SnSi5N8 [Pm], Se substituting for N (site 6 of 8), 1 in 16; TPSS; calculated largest spacing between adjacent energy levels near the Fermi level 0.764 eV; calculated energy gap between occupied and unoccupied states 0.119 eV
BaLi2GeS4 [I-42m]; HSE06@PBE; calculated largest spacing between adjacent energy levels near the Fermi level 3.205 eV; calculated energy gap between occupied and unoccupied states 3.205 eV; vs experimental value: band gap = 3.66 eV (powder)
SrCaTi₂O₆ [Cmcm, No. 63]; DFT-PBE; calculated largest spacing between adjacent energy levels near the Fermi level 2.188 eV; calculated energy gap between occupied and unoccupied states 2.188 eV
ordered PbSe₀.₂Te₀.₈ [R3̄m, No. 166]; DFT-PBEsol; calculated largest spacing between adjacent energy levels near the Fermi level 0.509 eV; calculated energy gap between occupied and unoccupied states 0.509 eV
Zr2Sn2S3Se5 [P1], neutral S-on-Se antisite (site 1 of 5), 24-atom cell; HSEsol; calculated largest spacing between adjacent energy levels near the Fermi level 1.010 eV; calculated energy gap between occupied and unoccupied states 1.010 eV
Al₂TaNbO₈ [Pnc2, No. 30]; r2SCAN+D3(BJ)-ATM; calculated largest spacing between adjacent energy levels near the Fermi level 3.448 eV; calculated energy gap between occupied and unoccupied states 3.448 eV
CrBO₃ [R3̄c, No. 167]; DFT-HSE06; calculated largest spacing between adjacent energy levels near the Fermi level 4.105 eV; calculated energy gap between occupied and unoccupied states 4.105 eV; highest spin magnetic moment among all atomic sites 2.933 Bohr magnetons
Ga₃AlP₃As [R3m, No. 160]; SCAN; calculated largest spacing between adjacent energy levels near the Fermi level 1.547 eV; calculated energy gap between occupied and unoccupied states 1.547 eV